Crystal	Space group	Case	Theory	Result	lab value
BaPdGe<sub>3</sub>	I4mm, No. 107	-2% axial strain in the [110] direction	LDA	near-Fermi-level density of states (DOS, window half-width ≈ 0.2 eV) 0.360 states/eV per atom; E<sub>strain</sub> 2.716 meV/atom; uniaxial stress (tension positive) -2.108 GPa	-
PbCd<sub>4</sub>SeTe<sub>4</sub>	I4/mmm, No. 139	constrained to the PbSn<sub>4</sub>SeTe<sub>4</sub> lattice	HSE06	near-Fermi-level density of states (DOS, window half-width ≈ 0.2 eV) 0.275 states/eV per atom	-
Hf6NiSb2	P-62m	on the lattice of Hf6NiGa2	optB86b-vdW	near-Fermi-level density of states (DOS, window half-width ≈ 0.2 eV) 0.550 states/eV per atom	-
NaCl-type gallium(II) telluride	-	+2.25% (001) biaxial strain, out-of-plane dimension fixed	PBEsol+SOC	near-Fermi-level density of states (DOS, window half-width ≈ 0.2 eV) 0.424 states/eV per atom; average v<sub>F</sub> 10.72 10⁵ m/s	-
LaScNiCu	Amm2, No. 38	-	v2-sregTM	near-Fermi-level density of states (DOS, window half-width ≈ 0.2 eV) 0.855 states/eV per atom	-
AuCoSe2	P63/mmc	on the lattice of AuCoS2	r2SCAN+rVV10	near-Fermi-level density of states (DOS, window half-width ≈ 0.2 eV) 0.183 states/eV per atom	-
Zr2S	P63/mmc	-1.5% uniaxial strain along [0001]	r2SCAN	near-Fermi-level density of states (DOS, window half-width ≈ 0.2 eV) 0.358 states/eV per atom; E<sub>strain</sub> 3.086 meV/atom; uniaxial stress (tension positive) -3.365 GPa	-
ReRhCoSi	F-43m, No. 216	-	HSE06	near-Fermi-level density of states (DOS, window half-width ≈ 0.2 eV) 0.230 states/eV per atom; spin polarization P close to the Fermi level 85.72 %; Voigt–Reuss–Hill shear modulus 65.37 GPa; isotropic Young's modulus in the Voigt–Reuss–Hill (VRH) scheme 179.4 GPa; C<sub>11</sub> 286.8 GPa; C<sub>12</sub> 206.8 GPa	-
MnAu2	I4/mmm	-	r2SCAN+SOC	near-Fermi-level density of states (DOS, window half-width ≈ 0.2 eV) 0.321 states/eV per atom; highest spin magnetic moment among all atomic sites 4.113 μ_B; maximum absolute site-resolved orbital moment m<sub>orb</sub> 0.011 μ_B	ordered moment = 3.5 μB (for Mn)
Hf<sub>2</sub>GaAl<sub>3</sub>	R-3m, No. 166	-	WC	near-Fermi-level density of states (DOS, window half-width ≈ 0.2 eV) 0.345 states/eV per atom	-
RuRhAu2	I-4m2	-	r2SCAN	near-Fermi-level density of states (DOS, window half-width ≈ 0.2 eV) 1.347 states/eV per atom; average v<sub>F</sub> 2.339 10⁵ m/s	-
Ti<sub>2</sub>AuH<sub>2</sub>	I4/mmm, No. 139	-	LDA	near-Fermi-level density of states (DOS, window half-width ≈ 0.2 eV) 0.784 states/eV per atom	-
ScTiPtGa	P4mm, No. 99	-	LAK	near-Fermi-level density of states (DOS, window half-width ≈ 0.2 eV) 0.751 states/eV per atom; average v<sub>F</sub> 2.685 10⁵ m/s	-
InAl2AsBi2	P3m1	on the lattice of InAl2AsSb2	MS1	near-Fermi-level density of states (DOS, window half-width ≈ 0.2 eV) 0.047 states/eV per atom	-
ZrS	P4/nmm	+0.8% biaxial strain in the (110) plane	HSE06	near-Fermi-level density of states (DOS, window half-width ≈ 0.2 eV) 0.561 states/eV per atom	-
molybdenum diarsenide (MoAs<sub>2</sub>)	C2/m, No. 12	+0.8% (001) biaxial strain	LDA	near-Fermi-level density of states (DOS, window half-width ≈ 0.2 eV) 0.392 states/eV per atom	-